Task: estimate the HSE06+D3(BJ) result for ordered Ge0.5Si0.5C [#187] (uniaxial strain ∥ [1-100]: +1.5%, transverse dimensions constant).
Answer: computed direct gap E_g,dir 2.370 eV

Task: estimate the B3LYP result for Al5P2As2Sb [#119].
Answer: computed direct gap E_g,dir 2.301 eV

Task: estimate the PBEsol result for wurtzite CdTe [#186] (under uniaxial strain of +1% in the [0001] direction).
Answer: computed direct gap E_g,dir 0.641 eV
In experiments on CdTe (wurtzite, P63mc), the band gap is 1.53 eV (nanostructure, micro-photoluminescence).

Q: What does RS-DDH give for Cs2Se [#43]?
A: The computed direct gap E_g,dir is 3.811 eV.

Q: What does LC-ωPBE give for NaSnBr3 [Cmc21] (+1% biaxial strain in the (010) plane)?
A: The computed direct gap E_g,dir is 7.581 eV.

Q: What does MS2 give for GaAlAsSb [P3m1] (at 2 GPa)?
A: The computed direct gap E_g,dir is 0.786 eV.

Task: estimate the HISS result for ordered In0.25Ga0.75As [#25] ((010)-plane biaxial strain: +0.5%).
Answer: computed direct gap E_g,dir 1.392 eV, strain energy E_s 0.604 meV atom⁻¹ and avg. in-plane stress (+ = tension) 0.810 GPa
In experiments on In0.25Ga0.75As (alloy, F-43m), the band gap is 1.18 eV (film, strained on GaAs, optical measurement).

Q: What does LAK give for K5CuO2Te [#123]?
A: The computed direct gap E_g,dir is 1.460 eV.